Simulation summary

BaSrZr2As4O16 in C2/m was studied in revPBE0, where its computed band gap equals 6.32 eV.

In the lab, unstrained BaO (phase not stated) shows a band gap of 3.8 eV (123 to 303 K). Within revM06, NiAs-type BaO in P63/mmc (-0.8% biaxial strain in the (11-20) plane) is found to have a computed band gap of 5.40 eV.

L12 FePt₃ (-0.8% strain applied along the [111] axis) was studied in DFT (r2SCAN) (remark: not the ground state), where its computed band gap equals 0.00 eV.

orthorhombic Ti₂Ga in Cmcm was studied in DFT (r2SCAN), where its computed band gap equals 0.00 eV.

Within HSE06+D3, rhombohedral GeBr₃ in R-3 is found to have a computed band gap of 3.89 eV.

In experiments on unstrained CuNbO3 (C2/m), the band gap is 2.0 eV. Within evGW@r²SCAN, monoclinic CuNbO₃ in P2₁/c (-2% (001) biaxial strain) is found to have a computed band gap of 1.55 eV.

Within DFT (LDA), monoclinic YScTi₄Co₂ in Pm (at p = 10 GPa) is found to have a computed band gap of 0.00 eV.

orthorhombic Al₃In₂N₅ in Immm (in the Sc₃In₂N₅ lattice) was studied in HSE03, where its computed band gap equals 1.53 eV.